Experiment gives unstrained ZnSe (P63mc) a volume of 22.39 Å³/atom (diffraction).
Task: estimate the Stillinger-Weber (force field) result for wurtzite zinc selenide (-3% biaxial strain parallel to (0001)).
Answer: volume per atom 22.0 Å³ per atom

Q: What does WC give for rhombohedral CdCs$_4$F$_{12}$Ni$_3$ (R-3m, #166)?
A: The total magnetic moment per atom is 0.30 μB/atom.

Task: estimate the PBE+D3(BJ) result for WAsI (P-6m2) (at 4 GPa).
Answer: volume per atom 19.8 Å³ per atom

In the lab, LaSO (Cmce) shows a band gap of 2.56 eV (powder, diffuse reflectance).
Task: estimate the r2SCAN0 result for LaSO (Cmce).
Answer: calculated VBM–CBM gap 3.39 eV